DFT results

r2SCAN run on Ca₂MgPtO₆ [C2/m] finished: μ0M = 0.20 T, spin polarization at the Fermi level = -88 %
r²SCAN+U run on Ca2Mn3O8 [C2/m] finished: μ0M = 0.70 T
r2SCAN run on W3MoMn8 [P3m1] finished: μ0M = 0.043 T, spin polarization at the Fermi level = 7 %
r²SCAN+U run on Cu₃Co₃Te₂O₁₂ [I2₁3] finished: μ0M = 0.16 T
r²SCAN+U run on Ba2MnReO6 [Fm-3m] finished: μ0M = 0.34 T, spin polarization at the Fermi level = -100 % [lab value: saturation moment per atom = 0.391 μB]
r²SCAN+rVV10 run on EuBr₂·6H₂O [P321] finished: μ0M = 0.35 T
r²SCAN+rVV10 run on Cs2NbBr6 [Fm-3m] finished: μ0M = 0.038 T
r2SCAN run on KCa2PuO6 [R3] finished: μ0M = 0.074 T